| Formula | Symmetry | measured | Theory | Volume per atom [Å³ per atom] |
|---|---|---|---|---|
| NdNbO4 | P21/c | NdNbO4 (C2/c): volume 13.14 Å³/atom (diffraction) | r2SCAN | 13.3 |
| monoclinic LiP<sub>4</sub> | C2/m, no. 12 | - | r2SCAN | 19.8 |